* rhombohedral PbTl2GeBr6 in R3: DFT-LDA calculated minimum direct energy gap 2.056 eV
* B3 beryllium telluride, under uniaxial strain of -0.5% in the [001] direction: DD-RSH-CAM calculated minimum direct energy gap 4.616 eV [experiment: unstrained BeTe (zinc blende, F-43m): smallest direct gap = 4.1 eV (300 K, optical reflection)]
* rhombohedral strontium zincate (SrZnO2) in R-3m, biaxial ε∥ = -1.2%, (0001) plane: PBEsol+D3(BJ) calculated minimum direct energy gap 3.002 eV [experiment: SrZnO2 (Pnma): band gap = 3.95 eV (nanostructure, optical absorption edge)]
* trigonal AlGaInP3 in P3m1: GGA-PBEsol calculated minimum direct energy gap 1.079 eV
* tetragonal germanium disulphide (GeS2) in I-42d, under uniaxial strain of -1.2% in the [110] direction: r²SCAN calculated minimum direct energy gap 3.145 eV
* cubic RhTiAs in F-43m, under uniaxial strain of +1% in the [111] direction: B1WC calculated minimum direct energy gap 2.568 eV
* trigonal ordered Ge0.75Si0.25 in P3m1, biaxial ε∥ = -2%, (0001) plane: evGW0@r²SCAN calculated minimum direct energy gap 1.230 eV
* monoclinic magnesium wolframate, +1.6% biaxial strain parallel to (001), zero out-of-plane strain: DD-r²SCANH calculated minimum direct energy gap 5.917 eV [experiment: unstrained MgWO4 (wolframite, P2/c): band gap = 4.06 eV (direct, optical absorption)]
* tetragonal MoCaSe4 in I41/a, in the SrMoSe4 lattice: evGW@r²SCAN calculated minimum direct energy gap 1.592 eV
* tetragonal AlZn2CuTe4 in I-42m: mBJ calculated minimum direct energy gap 2.037 eV
* trigonal AlIn2P3 in P3m1: PBEsol+D3(BJ) calculated minimum direct energy gap 1.369 eV
* BaO2 in Cmcm: DD-r²SCANH calculated minimum direct energy gap 6.106 eV
* tetragonal MgBaRb2Sb2 in P-4m2: r²SCANh calculated minimum direct energy gap 1.574 eV
* trigonal Ag2SrS2 in P-3m1: HSE calculated minimum direct energy gap 1.839 eV, directionally averaged hole effective mass (harmonic mean) 0.436 m₀, Voigt–Reuss–Hill shear modulus 27.17 GPa, Hill Young's modulus EH 70.41 GPa, elastic stiffness coefficient c11 97.20 GPa, elastic stiffness coefficient c12 38.64 GPa
* tetragonal NiPtZr2Ge2 in P-4m2: BLYP calculated minimum direct energy gap 0.653 eV
* Mg2HgZnSe4 in P-4m2: r²SCAN calculated minimum direct energy gap 1.529 eV